DFT results

Calculations on orthorhombic MgW (space group Cmmm) (under biaxial strain of -2% in the (010) plane) with PET-OMat-S (machine-learned potential) yield a mean atomic volume of 16.7 Å³ per atom. As measured, unstrained MgW (P2/c) has a volume of 32.58 Å³/atom (diffraction).
Calculations on CdMn2SiO5 (space group P4/nmm) with PBE+U yield a mean atomic volume of 12.5 Å³ per atom.
With r2SCAN meta-GGA, we obtain for tausonite (SrTiO3) a mean atomic volume of 12.0 Å³ per atom. Experimentally, it has a volume of 11.91 Å³/atom (diffraction).
With PBE+D3(BJ), we obtain for monoclinic MgSn3Zn2O6 (space group Pm) (under biaxial strain of -1.5% in the (001) plane) a mean atomic volume of 15.4 Å³ per atom.
Calculations on chalcopyrite ZnGeP2 (under biaxial strain of -1% in the (001) plane) with r2SCAN meta-GGA yield a mean atomic volume of 19.6 Å³ per atom. As measured, unstrained ZnGeP2 (I-42d) has a volume of 20.05 Å³/atom (diffraction).
With DFT (PBEsol), we obtain for Ruddlesden-Popper Sr2SnO4 (space group I4/mmm) (under biaxial strain of +2.4% in the (100) plane) a mean atomic volume of 15.3 Å³ per atom.
With MACE-MPA-0 (machine-learned potential), we obtain for 3C-AlN a mean atomic volume of 10.7 Å³ per atom. Experimentally, AlN (P63mc) has a volume of 10.43 Å³/atom (diffraction).
Calculations on orthorhombic HfZrO4 (space group Cmmm) (under uniaxial strain of +1% in the [100] direction) with PET-MAD-S 1.6 (machine-learned potential) yield a mean atomic volume of 12.8 Å³ per atom.
With MACE-MPA-0 (machine-learned potential), we obtain for orthorhombic VPtNi (space group Pmmm) (under biaxial strain of +3% in the (001) plane) a mean atomic volume of 13.7 Å³ per atom.
Calculations on rhombohedral LiNbS3 (space group R-3) (under uniaxial strain of -0.75% in the [1-100] direction) with PET-OMat-S (machine-learned potential) yield a mean atomic volume of 20.0 Å³ per atom.
Calculations on monoclinic Ge8S3Se5 (space group C2/m) with r2SCAN meta-GGA yield a mean atomic volume of 21.2 Å³ per atom.
With PBE+U, we obtain for NiVOF5 (space group P32) a mean atomic volume of 13.1 Å³ per atom.
With r2SCAN+rVV10, we obtain for SnGeO2 (space group P4/nmm) (-1.5% biaxial strain in the (001) plane) a mean atomic volume of 15.0 Å³ per atom.
With DFT (PBEsol), we obtain for GaAlN2 (space group P3m1) a mean atomic volume of 10.9 Å³ per atom.
Calculations on Sr2TiSnO6 (space group P4/mmm) with rigid-ion Morse (force field) yield a mean atomic volume of 12.8 Å³ per atom.
Calculations on trigonal In2PSb (space group P3m1) with MACE-MPA-0 (machine-learned potential) yield a mean atomic volume of 31.2 Å³ per atom.